First-principles data

When Ca3GeO (Pm-3m) is measured, the volume is 21.14 Å³/atom (diffraction).
Q: What does r2SCAN give for cubic antiperovskite Ca3GeO (Pm-3m)?
A: The volume is 20.8 Å³ per atom.

Task: estimate the MACE-MPA-0 (machine-learned potential) result for Al2CaPd4Sr (P21/m) (2 + 2 superlattice).
Answer: formation energy -0.76 eV per atom

Task: estimate the SevenNet-0 (machine-learned potential) result for Ta3Ti3WIr5 (Cmmm) (2 + 2 superlattice) (remark: doubtful: it relaxed to a cell whose proportions differ from the given one's by over 8%).
Answer: volume 15.9 Å³ per atom

Task: estimate the r2SCAN result for S2Se2VZn2 (P-4) (2 + 2 superlattice).
Answer: formation energy -0.77 eV per atom

Task: estimate the PBEsol result for TaTiNb4Mo6 (Cmmm) (1 + 1 superlattice).
Answer: volume 16.1 Å³ per atom

Q: What does PBEsol give for Cu2MoNi3Pd2 (Pm) (2 + 2 superlattice)?
A: The volume is 12.3 Å³ per atom.

Task: estimate the r2SCAN result for AlCu2Sc4Zn (R-3m).
Answer: density of states within about 0.4 eV of the Fermi level 0.736 states/eV per atom

Task: estimate the PET-OMat-S (machine-learned potential) result for CoFe2Pt3 (P4/mmm).
Answer: formation energy -0.19 eV per atom

Task: estimate the PBEsol result for zircon-type dysprosium vanadate.
Answer: formation energy -3.00 eV per atom

Q: What does r2SCAN give for Ag3Cu3In2 (R-3m) (1 + 1 superlattice)?
A: The formation energy is 0.06 eV per atom.

Q: What does PBEsol give for AlCoFe2Sc2 (C2/m)?
A: The density of states within about 0.4 eV of the Fermi level is 0.870 states/eV per atom, the spin polarisation near the Fermi level is -18.26 % and the largest spin moment on one atom is 1.620 μB.

In the lab, Co2MnSn (Fm-3m) shows an ordered moment of 3.6 μB (L2_1, for Mn).
Q: What does LDA give for Co2MnSn (Fm-3m)?
A: The density of states within about 0.4 eV of the Fermi level is 0.518 states/eV per atom, the spin polarisation near the Fermi level is 29.70 % and the largest spin moment on one atom is 3.163 μB.

Task: estimate the PET-OMat-S (machine-learned potential) result for CsRhS2 (R-3m).
Answer: shear modulus (Hill average) 31.56 GPa, Young's modulus (Hill average) 80.53 GPa, elastic constant C11 122.8 GPa, elastic constant C12 36.72 GPa, elastic constant C13 35.35 GPa and elastic constant C33 85.81 GPa

Q: What does PBEsol give for CMgZn (P3m1) (3 + 3 superlattice)?
A: The elastic Debye temperature is 593.0 K.

Task: estimate the GAM result for Bi2GeHf3Zr3 (P-6) (1 + 1 superlattice) (remark: doubtful: it relaxed to a cell whose proportions differ from the given one's by over 8%).
Answer: formation energy -0.18 eV per atom

Q: What does WC give for Ta3Zn (Pm-3n)?
A: The density of states within about 0.4 eV of the Fermi level is 1.233 states/eV per atom.